Calculated properties

We ran r2SCAN+rVV10 on yttrium gold sulfide (YAu3S3) (P63/mmc, no. 194) and found that its calculated density is 7.97 g/cc, its signed distance to the hull of all other phases (positive above) is 226 meV atom⁻¹ and its cohesive energy per atom is 4.25 eV per atom.

We ran r2SCAN+rVV10 on praseodymium zirconium chloride (PrZrCl7) (P21/c, no. 14) (remark: 4f moments left out) and found that its magnetization M is 0.0 μB per atom.

When 2H β-GaSe is calculated with r2SCAN+rVV10, the calculated E_gap is 1.5 eV. Experimentally, it has a band gap of 2.0 eV.

When scandium platinum silicide (ScPtSi) (Pnma, no. 62) is calculated with r2SCAN, the formation energy from the elements is -1.3 eV per atom.

When GeSi2Se6 (C2/c, no. 15) is calculated with r2SCAN+rVV10, the magnetization M is 0.0 μB per atom.

We ran r2SCAN+rVV10 on the (01-12) facet of Cd3SeS2 (P-3m1, no. 164) and found that its ionization potential (IP) is 5.6 eV.

When Li5MgSbTe2 (P3m1, no. 156) is calculated with HSE06, the calculated smallest direct band-gap energy Eg,dir is 2.92 eV and the calculated band gap with SOC is 1.88 eV.

When the Nb-Ru-In-Sn compound NbRuIn2Sn3 (P-421m, no. 113) (spin-restricted) is calculated with r2SCAN, the cell volume per atom is 22 Å³ per atom.

We ran an optimally tuned hybrid (PBE-based) on calcium fluoride (CaF2) (P-62m, no. 189) and found that its calculated optimally tuned hybrid-functional separation between the lowest direct gap and the fundamental gap is 0.00 eV, its SR exact-exchange weight from optimal tuning is 43.9 % and its Wannier spread Ω of the orbital used for tuning is 0.63 Å².

We ran r2SCAN+rVV10 on AgSbTe2 (R-3m, no. 166) and found that its cell volume per atom is 28 Å³ per atom. Measurements on AgSbTe2 (P4/mmm) find a volume of 27.91 Å³/atom (293 K, diffraction).

When the (301) facet of Ni-Cd-Zn compound Ni3CdZn4 (I-42m, no. 121) (spin-restricted) is calculated with r2SCAN+rVV10 (remark: perhaps lowered by a distortion), the surface energy γ is 0.3 J/m^2.

When Mn2CdZn (Fm-3m) is calculated with r2SCAN, the magnetization M is 0.0 μB per atom.

We ran r2SCAN+U on BaCoP2O7 (P-1, no. 2) and found that its current spin polarization P (maximized over direction) is 0.00 %, its maximal altermagnetic spin-splitting energy is 0.00 eV and its mean altermagnetic spin-splitting energy ⟨ΔE⟩ is 0.000 eV.

When K3Mn5Al2Ge2O18 (C2/m, no. 12) is calculated with r2SCAN+rVV10, the bulk modulus B0 is 114 GPa.

We ran PBEsol+DMFT at 600 K with a fixed double counting on CoAs (Pnma) (double counting: fixed, bands: pbesol, kelvin: 600) and found that its percentage of magnetic-ion-derived states at the poorer edge of the DMFT gap Eg, reported as 0 if Eg is zero or set by a wide band is 0.00 %.

We ran r2SCAN+rVV10 on NiAs2S4 (Pnma, no. 62) and found that its maximum on-site magnetic moment is 1.35 μB, its magnetization is 0.00 T and its energy by which FM order is favored over the best competing order is -29 meV per magnetic atom.

When the Co-Ti-In compound Co2TiIn (Fm-3m, no. 225) (double counting: fixed, bands: pbesol, kelvin: 600) is calculated with PBEsol+DMFT at 600 K with a fixed double counting, the percentage of magnetic-ion-derived states at the poorer edge of the DMFT gap Eg, reported as 0 if Eg is zero or set by a wide band is 0.00 %.

We ran r2SCAN on manganese ruthenium oxide (MnRu2O6) (P42/mnm, no. 136) and found that its formation energy from the elements is -1.5 eV per atom.

We ran r2SCAN on the Fe-Rh-Pd compound Fe8Rh3Pd (P4/nmm, no. 129) and found that its cell volume per atom is 13 Å³ per atom.

When B6C2F12 (R-3, no. 148) is calculated with HSE06, the calculated smallest direct band-gap energy Eg,dir is 8.32 eV.

When cerium copper selenide (CeCuSe2) (P21/c, no. 14) is calculated with r2SCAN, the formation energy from the elements is -1.5 eV per atom.

We ran HSE06 on CuCoF8 (C2/c) and found that its calculated smallest direct band-gap energy Eg,dir is 1.72 eV.

We ran r2SCAN+rVV10 on CoAl2S4 (I-42m) and found that its maximum on-site magnetic moment is 2.34 μB, its magnetization is 0.00 T and its energy by which FM order is favored over the best competing order is -7.2 meV per magnetic atom.

We ran r2SCAN on CaAs2Se4 (Pc) and found that its calculated smallest direct band-gap energy Eg,dir is 1.39 eV.